Simulation summary

With r2SCAN, we obtain for hexagonal LaMgPd intermetallic (P-62m, #189) (remark: without LO-TO splitting) a maximum zone-center phonon frequency (no LO-TO splitting) of 264 1/cm.
With r2SCAN, we obtain for orthorhombic Dy3Ag4Sn4 intermetallic (Immm, #71) (remark: has imaginary modes; without LO-TO splitting) a maximum zone-center phonon frequency (no LO-TO splitting) of 187 1/cm.
With r2SCAN, we obtain for rhombohedral barium calcium iridium oxide Ba3CaIrO6 (R-3c, #167) (remark: without LO-TO splitting) a maximum zone-center phonon frequency (no LO-TO splitting) of 584 1/cm.
With r2SCAN, we obtain for monoclinic strontium selenite (P2_1/c, #14) (remark: without LO-TO splitting) a maximum zone-center phonon frequency (no LO-TO splitting) of 828 1/cm.
With r2SCAN+U, we obtain for Li2NiW2O8 (P-1) (remark: without LO-TO splitting) a maximum zone-center phonon frequency (no LO-TO splitting) of 917 1/cm. When Li2NiW2O8 (P-1) is measured, the highest zone-centre phonon is 915 cm⁻¹ (powder, infrared absorption).
Calculations on monoclinic Ca2Pd2In intermetallic (C2/c, #15) with r2SCAN (remark: without LO-TO splitting) yield a maximum zone-center phonon frequency (no LO-TO splitting) of 199 1/cm.
With r2SCAN, we obtain for monoclinic barium thiocyanate (C2/c, #15) (remark: without LO-TO splitting) a maximum zone-center phonon frequency (no LO-TO splitting) of 2098 1/cm.
Calculations on rhombohedral Bi2Se3 (R-3m) with r2SCAN+rVV10 (remark: without LO-TO splitting) yield a maximum zone-center phonon frequency (no LO-TO splitting) of 183 1/cm. When Bi2Se3 (R-3m) is measured, the highest zone-centre phonon is 178 cm⁻¹ (at 4 K, by Raman scattering, on a single crystal).
With r2SCAN, we obtain for orthorhombic lanthanum copper magnesium sulfide LaCuMg2S4 (Cmcm, #63) (remark: has imaginary modes; without LO-TO splitting) a maximum zone-center phonon frequency (no LO-TO splitting) of 377 1/cm.
With r2SCAN+U, we obtain for orthorhombic magnesium nickel oxide Mg2NiO3 (Immm, #71) (remark: without LO-TO splitting) a maximum zone-center phonon frequency (no LO-TO splitting) of 520 1/cm.
Calculations on triclinic BLiO3Zn (P-1, #2) with r2SCAN (remark: has imaginary modes; without LO-TO splitting) yield a maximum zone-center phonon frequency (no LO-TO splitting) of 1332 1/cm.
Calculations on tetragonal chromium tin nitride Cr3SnN (P-4m2, #115) with r2SCAN (remark: without LO-TO splitting) yield a maximum zone-center phonon frequency (no LO-TO splitting) of 556 1/cm.
Calculations on tetragonal AlKS4Si (I-4, #82) with r2SCAN+rVV10 (remark: without LO-TO splitting) yield a maximum zone-center phonon frequency (no LO-TO splitting) of 518 1/cm.
Calculations on monoclinic indium aluminum chromium sulfide InAl2CrS6 (C2/c, #15) with r2SCAN (remark: without LO-TO splitting) yield a maximum zone-center phonon frequency (no LO-TO splitting) of 474 1/cm.
Calculations on monoclinic La4N2S2Se (C2/m, #12) with r2SCAN+rVV10 (remark: without LO-TO splitting) yield a maximum zone-center phonon frequency (no LO-TO splitting) of 574 1/cm.
With r2SCAN, we obtain for tetragonal AsO4Ru (I4_1md, #109) (remark: without LO-TO splitting) a maximum zone-center phonon frequency (no LO-TO splitting) of 810 1/cm.
With r2SCAN, we obtain for monoclinic Ag2MgP2S6 (C2/c, #15) (remark: without LO-TO splitting) a maximum zone-center phonon frequency (no LO-TO splitting) of 556 1/cm.
With r2SCAN, we obtain for InSiO3 (P-31m) (remark: without LO-TO splitting) a maximum zone-center phonon frequency (no LO-TO splitting) of 822 1/cm.
Calculations on triclinic magnesium iron oxide Mg4FeO5 (P-1, #2) with r2SCAN+U (remark: without LO-TO splitting) yield a maximum zone-center phonon frequency (no LO-TO splitting) of 597 1/cm.
Calculations on orthorhombic strontium copper oxide SrCu2O3 (Cmmm, #65) with PBEsol+U (remark: without LO-TO splitting) yield a maximum zone-center phonon frequency (no LO-TO splitting) of 589 1/cm.
Calculations on Nd2NiO4 (Cmce) with r2SCAN+U (remark: without LO-TO splitting) yield a maximum zone-center phonon frequency (no LO-TO splitting) of 711 1/cm.
Calculations on La5Gd3O12 (P1) with r2SCAN (remark: without LO-TO splitting) yield a maximum zone-center phonon frequency (no LO-TO splitting) of 540 1/cm.
With r2SCAN, we obtain for monoclinic S3SiY (P2_1/c, #14) (remark: without LO-TO splitting) a maximum zone-center phonon frequency (no LO-TO splitting) of 609 1/cm.
With r2SCAN+rVV10, we obtain for Sr5As2P6 (C2/m) (remark: without LO-TO splitting) a maximum zone-center phonon frequency (no LO-TO splitting) of 434 1/cm.
Calculations on monoclinic Ge2MgMnO6 (C2/c, #15) with r2SCAN+U (remark: without LO-TO splitting) yield a maximum zone-center phonon frequency (no LO-TO splitting) of 846 1/cm.
Calculations on TiMnPtAl (F-43m) with r2SCAN (remark: without LO-TO splitting) yield a maximum zone-center phonon frequency (no LO-TO splitting) of 327 1/cm.
Calculations on triclinic yttrium magnesium chromium oxide Y4MgCr3O12 (P-1, #2) with PBEsol+U (remark: without LO-TO splitting) yield a maximum zone-center phonon frequency (no LO-TO splitting) of 683 1/cm.
With r2SCAN+rVV10, we obtain for orthorhombic rubidium silver bromide Rb2AgBr3 (Pnma, #62) (remark: without LO-TO splitting) a maximum zone-center phonon frequency (no LO-TO splitting) of 149 1/cm.
With r2SCAN+rVV10, we obtain for Hg4TeSeS2 (I-42m) (remark: has imaginary modes; without LO-TO splitting) a maximum zone-center phonon frequency (no LO-TO splitting) of 255 1/cm.
Calculations on WO3 (P-421m) with r2SCAN (remark: has imaginary modes; without LO-TO splitting) yield a maximum zone-center phonon frequency (no LO-TO splitting) of 1029 1/cm.
With r2SCAN+rVV10, we obtain for hexagonal hafnium disulfide (P6_3/mmc, #194) (remark: has imaginary modes; without LO-TO splitting) a maximum zone-center phonon frequency (no LO-TO splitting) of 335 1/cm. Experimentally, HfS2 (1T, P-3m1) has a highest zone-centre phonon of 337.4 cm⁻¹ (single crystal, 300 K, Raman scattering).
With r2SCAN+rVV10, we obtain for monoclinic potassium cerium yttrium selenide K3CeY2Se6 (C2/m, #12) (remark: without LO-TO splitting) a maximum zone-center phonon frequency (no LO-TO splitting) of 202 1/cm.